Ba2B6O9(OH)4 [P21], at the r2SCAN geometry | QSGW | calculated electronic band gap 10.28 eV
skutterudite iridium triantimonide | r²SCAN+D3 | enthalpy of formation -0.40 eV per atom [observed: formation enthalpy -182 kJ/mol, or -0.4716 eV/atom (powder, high-temperature direct synthesis calorimetry)]
LuAu2 [I4/mmm] | RPBE | enthalpy of formation -0.84 eV per atom
1T-zirconium disulfide | r²SCAN+D3 (remark: of the electrons alone, at long wavelengths) | refr. index 2.85 | linear birefringence 0.836 [observed: refractive index 3.14 (in the basal plane)]
zinc-blende InP [F-43m] | revPBE+D3 | V/N 25.3 A^3/atom [observed: volume 25.41 Å³/atom (diffraction)]
alpha-phosphorus sesquisulfide | revPBE+D3 | enthalpy of formation -0.07 eV per atom [observed: formation enthalpy -155 kJ/mol (298 K, relative to red phosphorus)]
hP12-WB2 [P63/mmc] | revPBE | bulk modulus B 315 GPa [observed: bulk modulus 349 GPa (powder, ultrasonic)]
Ni2In-type MnPtGa | OFR2 | spin moment at the Mn site 3.71 μ_B
L21 Ni2VGa | DFT-PBE | spin moment at the Ni site 0.00 μ_B | spin moment at the V site 0.00 μ_B
dicalcium cuprate [Immm] | vdW-DF2, Reuss's bound, as under hydrostatic pressure | bulk modulus B 102 GPa
aragonite (calcium carbonate) | HSEsol (remark: of the electrons alone, at long wavelengths) | refr. index 1.65 | linear birefringence 0.148 [observed: refractive index 1.63 (aragonite, at 589 nm, average over directions), size of the birefringence 0.155 (aragonite, at 589 nm)]
MgAl2O4 spinel [Fd-3m] | PBE0 | enthalpy of formation -3.12 eV per atom [observed: formation enthalpy -549.5 kcal/mol, or -3.404 eV/atom (spinel, 298.15 K, activity-corrected Al-Mg melt equilibrium)]